compound	symmetry	observed	theory	result
Cu2HfIn	Fm-3m, No. 225	a = 6.351 Å (single crystal, single-crystal X-ray diffraction)	PBEsol	a-axis lattice constant 6.311 Å; volumetric mass density 11.11 g/cm^3; mean distance to the closest neighbouring atom 2.733 Å
hcp zinc	-	a = 2.665, c = 4.947 Å (293 K), density 7.13 g/cm³ (at STP)	PBEsol	a-axis lattice constant 2.609 Å; cell length c 4.797 Å; volumetric mass density 7.676 g/cm^3; mean distance to the closest neighbouring atom 2.609 Å